Computed values

HfSiTe, sheet, +1% biaxial strain in its plane; PBEsol; E_strain: 2.661 meV atom⁻¹; mean normal membrane stress (tension positive): 2.031 N/m
Hf3Zr2N5 (C2/m), -1.6% uniaxial strain along [001]; PBE; average volume per atom: 11.7 Å³ per atom
L12 InPt3; LDA; average volume per atom: 15.7 Å³ per atom; vs experimental value: volume 15.86 Å³/atom (diffraction)
AlFeNAs (P3m1, No. 156); PET-OMat-S (machine-learned potential) (remark: not the ground state); bulk modulus B0: 77 GPa
Mo2S3Se (P3m1, No. 156), sheared by +3.6% between the [11-20] and [0001] axes; r²SCAN (remark: doubtful); me*: 0.56 m_0
TaNbN2 (Pc); SCAN; theoretical minimum direct energy gap: 0.894 eV
Ni3AuCu2Sn2 (Pm), +2.4% biaxial strain in the (001) plane, other dimensions held; PET-OMat-S (machine-learned potential); E_strain: 14.32 meV atom⁻¹; mean biaxial stress (tension positive): 6.188 GPa
MoHfN2 (Pmmn, No. 59); PBEsol; volumetric mass density: 11.94 g/cc; average nearest-neighbour interatomic distance: 2.177 angstrom; lattice parameter a: 2.981 angstrom; unit-cell edge length b: 5.522 angstrom; cell length c: 5.110 angstrom; avg. NN distance at the Mo site (6 neighbors): 2.163 angstrom
In2TeP (Imma, No. 74), pressure: 8 GPa; LDA; average volume per atom: 22.0 Å³ per atom
baddeleyite-type hafnium oxide, biaxially strained by -2.25% in the (001) plane; MACE-MPA-0 (machine-learned potential); E_strain: 14.68 meV atom⁻¹; mean biaxial stress (tension positive): -8.995 GPa
Zn2SnPAs (P4mm, No. 99); PBE; formation enthalpy: 0.02 eV per atom
La2SbF2Cl (P4mm), on the lattice of La2AsF2Cl; r²SCAN; polycrystalline shear modulus in the Voigt-Reuss-Hill approximation: 36.14 GPa; aggregate Young's modulus Y (VRH): 96.79 GPa; elastic constant C11: 155.8 GPa; elastic constant C12: 62.62 GPa; elastic constant C13: 85.06 GPa
marcasite iron disulfide; GW (G₀W₀@PBE); theoretical VBM–CBM gap: 0.66 eV
3R-tungsten disulfide; optB88-vdW; bulk modulus B0: 62 GPa; vs experimental value: WS2 (P63/mmc): bulk modulus 61 GPa
NbTa3C4 (Pm-3m, No. 221); PBE; average volume per atom: 11.2 Å³ per atom
Hg2CdSe3 (C222, No. 21); LDA; average volume per atom: 27.9 Å³ per atom
beta-Fe2PO5 (I41/amd, No. 141), uniaxial strain ε = +0.5% along [110]; r²SCAN; N(E) within ~0.4 eV of EF: 0.138 states/eV per atom; largest atomic spin magnetic moment: 3.901 Bohr magnetons; E_strain: 0.153 meV atom⁻¹; tension-positive uniaxial stress: 1.010 GPa; vs experimental value: unstrained Fe2PO5 (Pnma): ordered moment 4.22 μB (for Fe, the larger of two iron sites, at 12.1 K)
3C-silicon carbide; PBE; structural energy difference relative to the P3m1 form: -227.0 meV atom⁻¹
IrRu2MoO8 (Cmm2, No. 35); PET-OMat-S (machine-learned potential) (remark: without LO-TO splitting); ω_max(Γ): 666 cm⁻¹
LaKO2 (P63/mmc), at 0.5 GPa; RPBE; theoretical minimum direct energy gap: 1.460 eV
AlIn5N6 (P-4m2, No. 115); PET-OMAD-S (machine-learned potential); formation enthalpy: -0.22 eV per atom
V3Mn3Sn2 (Pm), +1% uniaxial strain along [010]; PBEsol (remark: doubtful); total magnetic moment per atom: 0.49 μB per atom
RuPC (Pmm2); MACE-MPA-0 (machine-learned potential); formation enthalpy: 0.40 eV per atom
TiWO4 (Cmmm, No. 65); r²SCAN; N(E) within ~0.2 eV of EF: 0.615 states/eV per atom
NbTaAsP (Cm, No. 8); SevenNet-l3i5 (machine-learned potential); average volume per atom: 17.0 Å³ per atom
trirutile-type magnesium tantalate, pressure: 16 GPa; PBEsol; theoretical minimum direct energy gap: 3.159 eV; vs experimental value: MgTa2O6 (P42/mnm) at ambient pressure: band gap 4.28 eV (absorption edge in optical transmission)
Pd (Fm-3m); PBEsol; average volume per atom: 14.5 Å³ per atom; vs experimental value: volume 14.75 Å³/atom (diffraction)
VNaS2 (C2/m, No. 12), biaxially strained by +1.5% in the (001) plane; PBEsol; distance from S to its farthest first-shell neighbor: 2.437 angstrom; strain perpendicular to the (001) plane: -1.107 %
GeSi9 (I-4m2, No. 119); optB88-vdW; mh* (harmonic average over directions): 0.215 m_0
BiSbSeTe2, 2D slab, -1% equibiaxial in-plane strain; SCAN; theoretical VBM–CBM gap: 0.88 eV
B2 rhodium aluminide (Pm-3m, No. 221); PBEsol; average volume per atom: 13.3 Å³ per atom
B20 RuGe (P213, No. 198), pressure: 4 GPa; r²SCAN; average volume per atom: 14.0 Å³ per atom